Formula	Symmetry	System	measured	Functional	Remark	Result
TiSiC2	P6_3mc, hexagonal	P3m1 ordered phase, 50% dissimilar pairs	-	DFT-PBE	-	mass density 3.507 g/cc; mean nearest-neighbour distance 1.940 angstrom
NiTe	R3m, rhombohedral	-	NiTe (imgreite, P63/mmc): density = 8.47 g/cm³ (calculated from X-ray cell)	DFT-PBEsol	-	mass density 8.417 g/cc; mean nearest-neighbour distance 2.498 angstrom; lattice parameter a 10.31 angstrom; length of lattice vector c 3.591 angstrom; average distance from the Te site to its 5 nearest neighbors 2.548 angstrom
ZrTaSi4	P2	-	-	DFT (r2SCAN)	-	mean density of states in a window of roughly ±0.4 eV centred on E_F 0.237 states/eV per atom
SnSiC2	P6_3mc, hexagonal	-1.5% [0001] uniaxial strain, lateral dimensions fixed	-	DFT-PBE	-	mean nearest-neighbour distance 1.954 angstrom; minimum first-shell distance around C 1.853 angstrom; maximum first-shell bond length around carbon 2.190 angstrom
PtCoNi2Si2	P3m1, trigonal	-	-	DFT (LDA)	-	theoretical VBM–CBM gap 0.00 eV
CdZnTe2	P3m1, trigonal	-	-	DFT-PBEsol	-	shear modulus (VRH average) 17.88 GPa; Young's modulus E in the Hill approximation 47.39 GPa; elastic constant C11 68.63 GPa; elastic constant C12 34.40 GPa; elastic constant C13 28.54 GPa
FeCoPdIr	Pmmm, orthorhombic	-	-	SevenNet-0 (machine-learned potential)	-	lowest optical phonon frequency at Γ (imaginary shown as negative) 79.65 1/cm
zinc-blende SiSn	-	-	-	optB88-vdW	-	theoretical min. direct gap 0.155 eV
SnSi3O8	C2	-	-	DFT-PBE	-	formation energy per atom -2.24 eV per atom
AlB2-type MgB2	P6/mmm	+4.5% uniaxial strain along [1-100]	-	PET-OMAD-S (machine-learned potential)	without LO-TO splitting	highest phonon wavenumber at q = 0 (without LO–TO splitting) 745 1/cm
C15 HfV2	Fd-3m	-	volume = 16.87 Å³/atom (diffraction)	WC	-	cell volume per atom 15.8 A^3/atom
Ga2Al3	C2/m, monoclinic	-1.2% biaxial strain parallel to (001)	-	DFT-PBE	doubtful	E(ε) − E(0) 1.562 meV per atom
TlO4Cl	F-43m	+1.5% biaxial strain in the (110) plane	-	revPBE	doubtful	electron effective mass m* 0.83 m0
MnCoPt3Pd3	P-4m2, tetragonal	-	-	WC	-	magnetization M 0.96 μB/atom
Si4GeSn3	Cm, monoclinic	-	-	PET-MAD-S 1.6 (machine-learned potential)	-	cell volume per atom 25.6 A^3/atom
24R-SiC	-	+0.5% biaxial strain parallel to (0001)	-	Tersoff (force field)	-	E(ε) − E(0) 0.948 meV per atom; average in-plane stress (σ_xx + σ_yy)/2 (tensile > 0) 2.909 GPa
TaSbO5	P2/m, monoclinic	-	-	PBEsol+U	doubtful: the gap is so narrow that the bands may be inverted	hole effective mass m_h* harmonically averaged over directions 1.671 m0
Sc3InAlN5	R3m	-	-	DFT-PBE	-	lattice parameter a 3.178 angstrom; length of lattice vector c 38.51 angstrom; mass density 5.127 g/cc; mean nearest-neighbour distance 2.220 angstrom
ScInAl2N4	P3m1, trigonal	-2.25% biaxial strain parallel to (11-20)	-	DFT-PBE	-	electron effective mass m* 0.28 m0
Ga2NAs	Cm	+1% biaxial strain in the (001) plane	-	DFT-PBEsol	-	cell volume per atom 16.6 A^3/atom
GeSiO4	Cmmm, orthorhombic	-0.8% strain applied along the [100] axis	-	GW (G₀W₀@PBE)	-	theoretical min. direct gap 5.610 eV
FeB-type YNi	-	at 10 GPa	YNi (Pnma) at ambient pressure: volume = 20.34 Å³/atom (diffraction)	PET-OMAD-S (machine-learned potential)	-	cell volume per atom 17.3 A^3/atom
CdHgZn2S4	P3m1, trigonal	-	-	DFT (r2SCAN)	-	formation energy per atom -0.72 eV per atom
InGaSb2	P3m1	-	-	MACE-MPA-0 (machine-learned potential)	-	shear modulus (VRH average) 21.63 GPa; Young's modulus E in the Hill approximation 55.82 GPa; elastic constant C11 74.18 GPa; elastic constant C12 34.14 GPa; elastic constant C13 24.11 GPa; elastic constant C33 86.07 GPa
Tl2SbBi	P4/mmm, tetragonal	in the unit cell of In2SbBi	-	PBE+D3(BJ)	-	mean density of states in a window of roughly ±0.2 eV centred on E_F 0.479 states/eV per atom
FeCoNi2	Pmm2	+0.5% uniaxial strain along [001]	-	DFT-PBE	-	theoretical VBM–CBM gap 0.00 eV
Cd3SSe2	I-4m2, tetragonal	-	-	SevenNet-0 (machine-learned potential)	-	compression modulus 47 GPa
ZrTi2NbN4	Cmmm	-	-	PET-MAD-S 1.6 (machine-learned potential)	-	lowest optical phonon frequency at Γ (imaginary shown as negative) -162.1 1/cm
B20 CoSi	P213	-	a = 4.438 Å (B20 (FeSi type)), density = 6.5 g/cm³ (B20)	DFT (r2SCAN)	-	lattice parameter a 4.383 angstrom; mass density 6.864 g/cc; mean nearest-neighbour distance 2.294 angstrom; minimum first-shell distance around Co 2.294 angstrom; maximum first-shell bond length around cobalt 2.696 angstrom
MoSe2	-	sheet, -1% biaxial strain in its plane	-	HSE06@PBE	-	theoretical min. direct gap 2.223 eV
HfS3	P21/m	-	-	SevenNet-l3i5+D3(BJ) (machine-learned potential)	-	cell volume per atom 19.8 A^3/atom
Al3P2As	P3m1, trigonal	in the unit cell of Ga3P2As	-	rSCAN	-	theoretical VBM–CBM gap 1.69 eV